crystal  space group  system  method  result  measured
In3AlPAs3  Pmm2  P = 2 GPa  r²SCAN  lattice parameter a 4.153 Å; b 4.167 Å; unit-cell edge length c 11.79 Å; mass density 5.104 g/cm3; mean nearest-neighbour (NN) spacing 2.527 Å  -
Co2AlSi  Fm-3m  -  r²SCAN  lattice parameter a 5.570 Å; mass density 6.648 g/cm3; mean nearest-neighbour (NN) spacing 2.412 Å; smallest first-neighbour distance of cobalt 2.412 Å; longest Co bond length in the first coordination shell 2.412 Å  -
GaAlNP  Pmc21  -  r²SCAN  lattice parameter a 3.515 Å; b 6.047 Å; unit-cell edge length c 5.683 Å; mass density 3.896 g/cm3; mean nearest-neighbour (NN) spacing 2.042 Å; smallest first-neighbour distance of aluminum 1.897 Å  -
TaNbGe  Fmmm  +2% [001] uniaxial strain  r²SCAN  lattice parameter a 5.229 Å; b 8.732 Å; unit-cell edge length c 8.949 Å; mass density 11.27 g/cm3; mean nearest-neighbour (NN) spacing 2.662 Å; smallest first-neighbour distance of tantalum 2.670 Å  -
HfTiGe2O8  I-4  P = 4 GPa  r²SCAN  lattice parameter a 4.756 Å; unit-cell edge length c 10.32 Å; mass density 7.108 g/cm3; mean nearest-neighbour (NN) spacing 1.814 Å; smallest first-neighbour distance of hafnium 2.087 Å; longest Hf bond length in the first coordination shell 2.247 Å  -
BaSn2Ge2  I4/mmm  -  GGA-PBEsol  lattice parameter a 4.906 Å; unit-cell edge length c 11.47 Å; mass density 6.253 g/cm3; mean nearest-neighbour (NN) spacing 2.964 Å  -
Pb4SnS3Se2  Imm2  -2% (100) biaxial strain  r²SCAN  lattice parameter a 4.321 Å; b 5.917 Å; unit-cell edge length c 20.89 Å; mass density 7.471 g/cm3; mean nearest-neighbour (NN) spacing 2.948 Å; smallest first-neighbour distance of selenium 2.959 Å  -
DyWO4  Cmmm  -  GGA-PBEsol  lattice parameter a 6.865 Å; b 6.954 Å; unit-cell edge length c 3.255 Å; mass density 8.771 g/cm3; mean nearest-neighbour (NN) spacing 1.995 Å  -
CuAlSn2O6  R3  P = 4 GPa  r²SCAN  lattice parameter a 5.230 Å; unit-cell edge length c 13.48 Å; mass density 6.614 g/cm3; mean nearest-neighbour (NN) spacing 1.958 Å; smallest first-neighbour distance of oxygen 1.894 Å; longest O bond length in the first coordination shell 2.130 Å  -
HgMg3Te4  Amm2  +2% [001] uniaxial strain  r²SCAN  lattice parameter a 4.571 Å; b 9.110 Å; unit-cell edge length c 13.19 Å; mass density 4.739 g/cm3; mean nearest-neighbour (NN) spacing 2.808 Å; smallest first-neighbour distance of mercury 2.849 Å  -
WMo8  I4/mmm  -  r²SCAN  lattice parameter a 9.458 Å; unit-cell edge length c 3.154 Å; mass density 11.20 g/cm3; mean nearest-neighbour (NN) spacing 2.730 Å; smallest first-neighbour distance of tungsten 2.731 Å; longest W bond length in the first coordination shell 2.731 Å  -
HfZrN2O  I4mm  -  r²SCAN  lattice parameter a 3.996 Å; unit-cell edge length c 10.95 Å; mass density 5.961 g/cm3; mean nearest-neighbour (NN) spacing 2.023 Å  -
InGa2  I4_1/amd  -  r²SCAN  lattice parameter a 5.699 Å; unit-cell edge length c 7.782 Å; mass density 6.681 g/cm3; mean nearest-neighbour (NN) spacing 2.950 Å; average nearest-neighbor distance around In (CN = 16) 3.340 Å  -
La2Br4ICl  Amm2  -  r²SCAN  lattice parameter a 9.354 Å; b 4.276 Å; unit-cell edge length c 13.53 Å; mass density 4.665 g/cm3; mean nearest-neighbour (NN) spacing 3.038 Å; smallest first-neighbour distance of chlorine 2.823 Å  -
InAl4P5  R3m  P = 4.5 GPa  HSE  lattice parameter a 3.867 Å; unit-cell edge length c 47.47 Å; mass density 3.061 g/cm3; mean nearest-neighbour (NN) spacing 2.345 Å; smallest first-neighbour distance of phosphorus 2.318 Å; longest P bond length in the first coordination shell 2.504 Å  -
half-Heusler NbIrGe  -  -  HSE  lattice parameter a 5.963 Å; mass density 11.21 g/cm3; mean nearest-neighbour (NN) spacing 2.582 Å  -
ZrTi2SnS8  P2/m  -0.75% (001) biaxial strain  r²SCAN+D3(BJ)  lattice parameter a 6.100 Å; b 3.519 Å; unit-cell edge length c 11.67 Å; mass density 3.725 g/cm3; mean nearest-neighbour (NN) spacing 2.484 Å; smallest first-neighbour distance of zirconium 2.529 Å  -
Ge2Sn5Si  Cmm2  -  r²SCAN  lattice parameter a 4.387 Å; b 11.11 Å; unit-cell edge length c 10.40 Å; mass density 5.023 g/cm3; mean nearest-neighbour (NN) spacing 2.620 Å; smallest first-neighbour distance of silicon 2.623 Å  -
orthorhombic chromium monoboride  -  -  GGA-PBEsol  lattice parameter a 2.893 Å; b 7.773 Å; unit-cell edge length c 2.894 Å; mass density 6.410 g/cm3; mean nearest-neighbour (NN) spacing 1.953 Å  a = 2.967, b = 7.853, c = 2.927 Å (polycrystal, X-ray diffraction, on the paper's own axes), density = 6.14 g/cm³
TiPdGe  P-62m  +3.6% biaxial strain in the (0001) plane  r²SCAN  lattice parameter a 6.830 Å; unit-cell edge length c 3.531 Å; mass density 7.923 g/cm3; mean nearest-neighbour (NN) spacing 2.596 Å; smallest first-neighbour distance of germanium 2.529 Å; longest Ge bond length in the first coordination shell 2.765 Å  unstrained TiPdGe (P-62m): a = 6.603, c = 3.7 Å (X-ray diffraction)
Zn2CdHgS3Se  Amm2  -  HSE  lattice parameter a 4.019 Å; b 8.082 Å; unit-cell edge length c 11.57 Å; mass density 5.470 g/cm3; mean nearest-neighbour (NN) spacing 2.429 Å; smallest first-neighbour distance of mercury 2.566 Å  -
InGa6P7  R3m  -  HSE  lattice parameter a 3.906 Å; unit-cell edge length c 67.17 Å; mass density 4.210 g/cm3; mean nearest-neighbour (NN) spacing 2.375 Å; smallest first-neighbour distance of indium 2.471 Å; longest In bond length in the first coordination shell 2.545 Å  -
Ni5SiP  P4/mmm  -  r²SCAN  lattice parameter a 3.562 Å; unit-cell edge length c 6.021 Å; mass density 7.664 g/cm3; mean nearest-neighbour (NN) spacing 2.286 Å  -
InAl2N3  P-3m1  -  r²SCAN  lattice parameter a 3.001 Å; unit-cell edge length c 7.454 Å; mass density 6.020 g/cm3; mean nearest-neighbour (NN) spacing 2.096 Å; smallest first-neighbour distance of indium 2.268 Å; longest In bond length in the first coordination shell 2.268 Å  -